1. CdCl2-type NiI₂ (R3̄m): r²SCAN+rVV10 length of lattice vector a 3.928 Å, cell length c 19.697 Å [experiment: a = 3.895, c = 19.63 Å (CdCl2 type, X-ray diffraction)]
2. NaCl-type CaSe: r²SCANh ΔEf -2.37 eV atom⁻¹ [experiment: formation enthalpy = -88 kcal/mol (298 K)]
3. Ba₃ZnSb₂O₉ (P6₃/mmc): r²SCANh ΔEf -2.33 eV atom⁻¹
4. CeB₄ (P4/mbm): MS2 ΔEf -0.61 eV atom⁻¹
5. fergusonite LaNbO₄ (C2/c): r²SCAN+D3 (remark: of the electrons alone, at long wavelengths) refractive index n 2.11, double refraction 0.0989 [experiment: refractive index = 2.105 (at 589 nm, middle principal value)]
6. NaLuS₂ (R3̄m): HSE06+D3 mean atomic volume 20.6 A^3/atom [experiment: volume = 21.69 Å³/atom (300 K, diffraction)]
7. monoclinic Al₂Mo₃O₁₂: DFT-LDA length of lattice vector a 15.267 Å, unit-cell parameter b 8.970 Å, cell length c 15.216 Å, angle β between lattice vectors a and c 109.12 °
8. Li2B4O7 (I41cd): rVV10 elastic stiffness c33 44.9 GPa, elastic stiffness c44 53.7 GPa, elastic stiffness c66 52.5 GPa [experiment: C33 = 55.4 GPa (tetragonal), C44 = 57.4 GPa, C66 = 47.5 GPa (single crystal, 298 K)]
9. EuIrGe₃ (I4mm): revPBE+D3 isotropic shear modulus 46.9 GPa, polycrystalline Young's modulus E 122 GPa, Poisson coefficient ν in the isotropic approximation 0.305, elastic stiffness c11 172 GPa, elastic stiffness c12 53.4 GPa, elastic stiffness c13 79.2 GPa
10. malayaite (CaSnSiO₅): MS2 ΔEf -2.57 eV atom⁻¹
11. paraelectric SbSI: PBE0 ΔEf -0.34 eV atom⁻¹ [experiment: SbSI (phase not stated): formation enthalpy = -25.4 kcal/mol (vapour pressure measurement)]
12. LiH (Fm-3m): HSE06+D3 calculated smallest direct gap 3.88 eV
13. rock-salt LaP: HSE06+D3 mean atomic volume 26.4 A^3/atom [experiment: volume = 27.34 Å³/atom (diffraction)]
14. chalcopyrite CuGaS2 (I-42d), on the r2SCAN structure: hybrid DFT (HSE06) calculated smallest direct gap 2.15 eV [experiment: band gap = 2.33 eV]
15. wurtzite CdS (P63mc): vdW-DF2 ΔEf -0.71 eV atom⁻¹ [experiment: formation enthalpy = -161.9 kJ/mol (greenockite, 298.15 K)]
16. NbCo₃ (P6₃mc): vdW-DF3-opt2 mean atomic volume 12.1 A^3/atom